How well do first-principles methods describe KAg5S3 (P-62c)?

Volume
- lab: 22.18 Å³/atom (183 K, diffraction)
- lab: 22.28 Å³/atom (296 K, diffraction)
- calculated, r2SCAN: 22.69 Å³/atom